DFT results

DFT-PBE predicts that the MgHf₂O₅ (001) surface (space group #63) (slab thickness = 10.5 Å) has an electron affinity of 1.87 eV.

DFT-PBEsol predicts that the Ta₂NbCN₂ (010) surface (space group #38) (slab thickness = 18.5 Å) has a density of states within about 0.2 eV of the Fermi level of 0.386 states/eV per atom.

DFT (LDA) gives Sc₆In₂CN (space group #225) a computed band gap of 0.00 eV.

optB88-vdW predicts that Fe₇Co₅Pt₂ (space group #65) (remark: doubtful: it includes the strain energy of another functional's geometry) has a formation energy of -0.02 eV per atom.

DFT-PBE predicts that Cu3PAs (space group Pmm2) has a volume of 16.9 Å³ per atom.

DFT-PBEsol gives the VS (100) surface (space group #62) (slab thickness = 11.7 Å) (remark: doubtful: it includes the strain energy of another functional's geometry) a surface energy of 1.45 J/m².

PBE+D3 predicts that monoclinic InSe (space group C2/m) (remark: doubtful) has an electron effective mass of 0.21 electron masses. As measured, InSe (phase not stated) has an electron mass of 0.143 m_e.

DFT-r2SCAN gives the YTaGa₆ (100) surface (space group #107) (slab thickness = 10.0 Å) (remark: doubtful: it includes the strain energy of another functional's geometry) a surface energy of 1.14 J/m².

DFT-r2SCAN gives Na₂ZnHgAs₂ (space group #115) a volume of 22.1 Å³ per atom.

DFT-PBEsol predicts that the HfZrC₂ (101̄0) surface (space group #166) (slab thickness = 5.7 Å) has a density of states within about 0.2 eV of the Fermi level of 0.614 states/eV per atom.

DFT-r2SCAN gives Pt₂CoNiGa₃Al₃ (space group #6) (remark: doubtful: it includes the strain energy of another functional's geometry) a formation energy of -0.63 eV per atom.

DFT-PBE gives the Y₂ScNbO₇ (010) surface (space group #8) (slab thickness = 9.6 Å) an ionization energy of 5.55 eV.

rev-vdW-DF2 gives the (10-10) surface of InAlN2 (space group R-3m) (5.4 Å film) (remark: doubtful: it includes the strain energy of another functional's geometry) a surface energy of 1.93 J/m².

PBE+D3(BJ) predicts that Sb₄S₃Te₂Se (space group #6) has a computed band gap of 0.39 eV.

DFT-PBEsol gives InAlO₃ (space group #12) a density of 5.325 g/cm³, a mean distance to the nearest neighbour of 1.843 Å, a lattice constant a of 12.84 Å, a lattice constant b of 3.172 Å, a lattice constant c of 5.926 Å and a β of the conventional cell of 101.2 °.

DFT-PBE gives a neutral Sb-on-Al antisite defect (site 5 of 5) in Al₅PAs₃Sb (space group #160) (70-atom cell, chemical potentials of the pure elements) (remark: doubtful: it includes the strain energy of another functional's geometry) a formation energy of 2.59 eV.

DFT-PBEsol gives CdSnSbBi (space group #160) a lattice constant a of 4.692 Å, a lattice constant c of 22.43 Å, a density of 6.545 g/cm³, a mean distance to the nearest neighbour of 2.817 Å and a shortest distance between two atoms of 2.741 Å.

PET-MAD-S 1.6 (machine-learned potential) gives the (11-20) surface of CdZnS2 (space group P3m1) (3.9 Å film) a surface energy of 0.36 J/m².

DFT-PBE predicts that the alpha-Sn (111) surface (7.5-Å-thick slab passivated with hydrogen) has a computed smallest direct gap of 0.442 eV. As measured, bulk Sn (Fd-3m) has a band gap of 0 eV (at an unstated temperature).

DFT-PBEsol predicts that SnSiGe₂ (space group #25) has a lattice constant a of 4.107 Å, a lattice constant b of 4.138 Å and a lattice constant c of 5.853 Å.

DFT-r2SCAN predicts that SiO₂ (space group #4) has a lattice constant a of 4.943 Å, a lattice constant b of 8.208 Å, a lattice constant c of 5.064 Å, a density of 2.225 g/cm³, a mean distance to the nearest neighbour of 1.607 Å and a β of the conventional cell of 119.2 °. Experimentally, SiO2 (amorphous, fused quartz glass) has a density of 2.2 g/cm³ (293 K).

optB88-vdW predicts that a neutral S vacancy (site 1 of 3) in Ti2ZrS6 (space group P-3m1) (36-atom cell) (remark: doubtful: the moment doesn't fit the electron count, so bands are partly filled on this k-mesh) has a net spin moment of the cell of 1.131 μB and a largest spin moment on one atom of 0.286 μB.

DFT-PBEsol predicts that the FeTeS (100) surface (space group #31) (slab thickness = 5.4 Å) (remark: doubtful) has a mean distance to the nearest neighbour of 2.189 Å, a distance between the film's outermost nuclei of 3.851 Å and a shortest distance between two atoms of 2.045 Å.

PBE0@PBE gives the HfMoO₅ (100) surface (space group #31) (slab thickness = 3.8 Å) an electron affinity of 3.43 eV.

DFT (LDA) gives PbCdSe₂ (space group #123) a density of states within about 0.4 eV of the Fermi level of 0.171 states/eV per atom.

DFT (LDA) predicts that the alpha-MoB₂ (112̄0) surface (space group #191) (slab thickness = 10.6 Å) has a work function of 5.55 eV.

DFT-PBE predicts that rock-salt SnSe (remark: doubtful) has a longitudinal speed of sound in a polycrystal of 3.856 km/s, a transverse speed of sound in a polycrystal of 2.189 km/s and an elastic Debye temperature of 239.4 K. In experiments on SnSe (Pnma), the longitudinal speed of sound is 2730 m/s (ultrasonic pulse echo) and the transverse speed of sound is 1250 m/s (ultrasonic pulse echo). In experiments on SnSe (phase not stated), the Debye temperature is 210 K (80 K).

DFT (LDA) predicts that Cd₄SSe₃ (space group #25) has a volume of 26.5 Å³ per atom.

MACE-MPA-0 (machine-learned potential) predicts that the (001) surface of La2SO6 (space group C2/c) (4.0 Å film) has a surface energy of 0.78 J/m².

DFT-PBE gives the Al₄N₃F₃ (100) surface (space group #5) (slab thickness = 16.4 Å) an electron affinity of 3.15 eV.

PET-OMat-S (machine-learned potential) gives Sn₂Si₃Ge₅ (space group #5) a formation energy of 0.05 eV per atom.

DFT-PBE predicts that the (010) surface of PdCdO3 (space group Cc) (7.1 Å film) (remark: doubtful: it includes the strain energy of another functional's geometry) has a surface energy of 0.40 J/m².